Calculated properties

Compound & Space group & Case & Method & Remark & Result & measured \\
\hline
zinc-blende cadmium selenide & - & +1% biaxial strain in the (001) plane & MACE-MPA-0 (machine-learned potential) & - & volume 30.5 Å³/atom & unstrained CdSe (P63mc): volume = 28.05 Å³/atom (diffraction) \\
gamma-tin nitride & - & - & DFT-LDA & - & conduction-band effective mass 0.12 mₑ & - \\
ordered Mg0.5Zn0.5Se & #166 & +2% uniaxial strain along [0001] & GGA-PBEsol & - & volume 19.9 Å³/atom & - \\
In2MnSnTe4 & #121 & +1.6% biaxial strain in the (001) plane & HSE06 hybrid DFT & - & largest single-site spin moment (m_max) 4.399 Bohr magnetons & - \\
ordered In0.5Ga0.5P & #156 & +0.8% biaxial strain in the (0001) plane & HSE06@PBE & - & calculated electronic band gap 1.32 eV & unstrained In0.5Ga0.5P (alloy, F-43m): band gap = 1.9 eV (295 K) \\
ordered Sn0.125Si0.875C & #8 & +1.5% shear strain between [001] and [010] & r2SCAN meta-GGA & - & hole effective mass m_h* harmonically averaged over directions 0.684 mₑ; strain energy 1.389 meV/atom; shearing stress 2.706 GPa & - \\
PdPtNi6Si8 & #6 & - & vdW-DF-cx & doubtful: it includes the strain energy of another functional's geometry & formation energy from the elements -0.53 eV per atom & - \\
Al12P6BiSb4As & #8 & - & DFT-LDA & - & hole effective mass m_h* harmonically averaged over directions 0.217 mₑ & - \\
β-silicon carbide & - & +0.5% biaxial strain in the (001) plane & GW (G0W0 from LDA) & - & calculated direct band gap 5.688 eV & unstrained SiC (cubic, F-43m): smallest direct gap = 6.0 eV (300 K) \\
ZrSn2S3Se3 & #8 & - & DFT-LDA & - & calculated electronic band gap 0.22 eV & - \\
ordered Sn0.5Ge0.4Si0.1 & #8 & - & DFT-LDA & - & density of states within about 0.2 eV of the Fermi energy 0.073 states/eV per atom; shear modulus (VRH average) 37.97 GPa; VRH-averaged elastic modulus E 93.34 GPa; Poisson's ratio (Hill) 0.229; H_V (empirical estimate) 5.733 GPa; polycrystalline longitudinal sound velocity 4.370 km s⁻¹ & - \\
Re2Cr & #164 & -2.4% biaxial strain in the (10-10) plane & GGA-PBE & - & density of states within about 0.2 eV of the Fermi energy 1.148 states/eV per atom; strain energy 28.53 meV/atom; avg. in-plane stress (+ = tension) -13.65 GPa & - \\
PdCo5 & #187 & +2.4% biaxial strain in the (11-20) plane & GGA-PBE & - & density of states within about 0.2 eV of the Fermi energy 0.989 states/eV per atom; near-E_F spin polarization -66.35 %; largest single-site spin moment (m_max) 1.796 Bohr magnetons; avg. in-plane stress (+ = tension) 7.890 GPa & - \\
SnMgO2 & #99 & - & HSE06@PBE & - & calculated electronic band gap 2.43 eV & - \\
Ni6SiSe2 & #107 & - & GGA-PBE & - & density of states within about 0.2 eV of the Fermi energy 0.559 states/eV per atom & - \\
Ag5CuSb2 & Pmm2 & - & PW91 & - & calculated electronic band gap 0.00 eV & - \\
SnSe & P63/mmc & - & GGA-PBE & doubtful & density of states within about 0.2 eV of the Fermi energy 0.158 states/eV per atom & - \\
NbTiGe2 & Pmmm & - & GGA-PBE & - & formation energy from the elements -0.35 eV per atom & - \\
Al3B5P8 & #156 & on the lattice of Al3B5As8 & r²SCAN+D3(BJ) & - & mean nearest-neighbour (NN) spacing 2.101 Å; mean first-shell distance at the P site 2.187 Å & - \\
AuLi2AsTe4 & P-42m & -2.4% biaxial strain in the (110) plane, other dimensions held & revPBE & - & density of states within about 0.2 eV of the Fermi energy 0.329 states/eV per atom & - \\
NaNbSeS & #187 & -0.75% uniaxial strain along [0001] & PBE+rVV10L & - & conduction-band effective mass 0.53 mₑ & - \\
tin disulfide (SnS2) & #227 & +1% biaxial strain in the (001) plane & GGA-PBE & - & strain energy 0.937 meV/atom; avg. in-plane stress (+ = tension) 0.601 GPa & - \\
titanium monosulfide (TiS) & #194 & -0.5% uniaxial strain along [0001] & DFT-LDA & - & volume 13.9 Å³/atom & unstrained TiS (P63/mmc): volume = 15.18 Å³/atom (diffraction) \\
Sn2GeSiO8 & Pmmm & +3% shear strain between [010] and [100] & MACE-MPA-0 (machine-learned potential) & - & strain energy 4.073 meV/atom; shearing stress 4.025 GPa & - \\